DFT-PBE gives Li2NbBiO6 [R3] (R3 order with 40% unlike pairs) (remark: doubtful: it includes the strain energy of another functional's geometry) an energy relative to the R3 ordering with 70% unlike pairs of 72.33 meV atom⁻¹.

GFN1-xTB (tight binding) predicts that Si7C6Ge [Cm] (external pressure of 8 GPa) has a computed electronic band gap of 0.00 eV.

DFT (LDA) gives CeCu3GaAl [P2/m] (+2.4% (010) biaxial strain, out-of-plane dimension fixed) a strain energy per atom of 14.30 meV atom⁻¹ and a mean in-plane stress (negative in compression) of 5.841 GPa.

DFT-PBEsol predicts that rutile magnesium fluoride has a Voigt–Reuss–Hill shear modulus of 50.64 GPa, an isotropic Young's modulus in the Voigt–Reuss–Hill (VRH) scheme of 129.6 GPa, a C11 of 132.9 GPa, a C12 of 88.55 GPa and a C13 of 62.06 GPa. Measurements on MgF2 (P42/mnm) find a shear modulus of 53.9 GPa, a Young's modulus of 114.37 GPa (polycrystal, hot-pressed), a C11 of 140.8 GPa (single crystal, 300 K), a C12 of 87 GPa (tetragonal, single crystal, 298 K) and a C13 of 62 GPa (single crystal).

PET-MAD-S 1.6 (machine-learned potential) predicts that MoGa2B2 [Imm2] has an atomic volume of 12.4 A^3/atom.

PET-OMat-S (machine-learned potential) gives IrPt5GeSi5 [Pm] an atomic volume of 15.0 A^3/atom.

DFT-PBEsol gives Bi2Al4O9 [Pbam] ([001]–[010] shear strain: +6.75%) a computed electronic band gap of 2.69 eV.

rev-vdW-DF2 gives W3MoTe8 [Pmm2] (+3% (010) biaxial strain, out-of-plane dimension fixed) a computed direct gap Eg,dir of 0.771 eV.

CHGNet 0.3.0 (machine-learned potential) gives CoZn [P-6m2] (+1.5% isotropic strain within the (0001) plane) a lowest zone-center optical phonon frequency (negative if imaginary) of 126.4 cm^-1.

PET-OMat-S (machine-learned potential) gives SrPbP [P-6m2] a C11 of 67.34 GPa, a C12 of 87.71 GPa, a C13 of 4.78 GPa, a C33 of 64.00 GPa and a C44 of 16.34 GPa.

DFT-r2SCAN gives GeSiO4 [P321] (external pressure of 3 GPa) a unit cell dimension a of 4.943 Å, a unit-cell parameter c of 8.860 Å, a D_calc of 2.917 g cm⁻³, a mean nearest-neighbour (NN) spacing of 1.653 Å, a shortest center-to-vertex distance in the Ge coordination polyhedron of 1.707 Å and a longest Ge–neighbour distance in the first coordination sphere of 1.737 Å.

PET-OMAD-S+D3(BJ) (machine-learned potential) gives Ga5ScN6 [P3m1] (remark: without LO-TO splitting) a highest optical phonon frequency at Γ of 727 cm^-1.